Computed values

* WCrSb₂ (No. 164): MACE-MPA-0 (machine-learned potential) (remark: doubtful: it relaxed to a cell whose proportions differ from the given one's by over 8%; without LO-TO splitting) top optical phonon 219 cm-1
* hcp Pd (No. 194): RPBE (remark: without LO-TO splitting) top optical phonon 195 cm-1
* Pb2SbNbO6 (Amm2): GGA-PBEsol (remark: without LO-TO splitting) top optical phonon 769 cm-1
* SnBrI, sheet, on the lattice of PbBrI: GGA-PBEsol (remark: without LO-TO splitting) top optical phonon 150 cm-1
* trigonal Se (No. 154), -1.2% biaxial strain in the (0001) plane: r²SCAN+rVV10 (remark: without LO-TO splitting) top optical phonon 226 cm-1; vs measured: unstrained Se (P3221): highest zone-centre phonon 237 cm⁻¹ (Raman-active A1 mode)
* AlGa₂ScS₆ (No. 146): GGA-PBEsol (remark: without LO-TO splitting) top optical phonon 367 cm-1
* α-CdSO₄, +3% biaxial strain in the (001) plane, other dimensions held: PET-OMAD-S (machine-learned potential) (remark: without LO-TO splitting) top optical phonon 1091 cm-1
* Cu₄AgPt (No. 6): SevenNet-l3i5 (machine-learned potential) (remark: without LO-TO splitting) top optical phonon 235 cm-1